Formula	Symmetry	System	Functional	Remark	Static dielectric constant ε0	experiment
hexagonal lanthana	#164	uniaxial strain ∥ [0001]: +1%	PBE	-	31.4	unstrained La2O3 (hexagonal, P-3m1): static permittivity = 30
cubic lithium fluoride	#225	(001) biaxial strain, ε = -0.5%	PBE	-	10.6	unstrained LiF (Fm-3m): static permittivity = 9.27 (298 K, static field)
CuAu-ordered AlGaAs2	-	-	LDA	doubtful	13.4	-
rhombohedral lithium nitrate	#167	-	r2SCAN	-	6.8	-
monoclinic ZnMgO2	#6	-	PBEsol	-	7.6	-
rhombohedral Cu3TeS3Cl	#160	(10-10) biaxial strain, ε = -1.6%	PBE	doubtful	13.5	-
WMoS2Se2	Pm	+4.5% uniaxial strain along [100], other dimensions held	PBE+D3(BJ)	-	13.8	-
InGaAlP3	P3m1	-2% biaxial strain in the (0001) plane	PBEsol	doubtful	12.2	-
tetragonal Zr2TiHfO8	#121	(110) biaxial strain, ε = +0.75%	PBE	-	38.4	-
orthorhombic Al4GaAs5	#44	uniaxially strained by +1% along [001], zero transverse strain	LDA	-	12.2	-
trigonal magnesium silicon nitride	#156	(0001) biaxial strain, ε = +1%	PBE	-	10.0	unstrained MgSiN2 (Pna21): static permittivity = 10 (powder)
anatase (titanium dioxide)	-	+4.5% [110]/[001] shear strain	PBEsol	doubtful: the differences between the cells may be largely numerical noise or rounding	48.5	unstrained TiO2 (anatase, I41/amd): static permittivity = 31 (average over directions)
willemite-II silicon nitride	-	under an applied pressure of 2 GPa	PBEsol	-	9.5	Si3N4 (amorphous) at ambient pressure: static permittivity = 7.5 (298 K)
tetragonal LiKSe	#129	uniaxial strain ∥ [100]: +0.8%	r²SCAN+D3(BJ)	-	7.5	-
zinc-blende GeC	F-43m	+1% biaxial strain in the (001) plane	PBEsol	-	11.1	-
orthorhombic titanium orthosilicate	#65	cell parameters taken from SiGeO4	PBE	doubtful	49.3	Ti0.5Si0.5O2 (alloy): static permittivity = 23 (sol-gel film calcined at 600 C, 0.5 kHz to 13 MHz, approximate)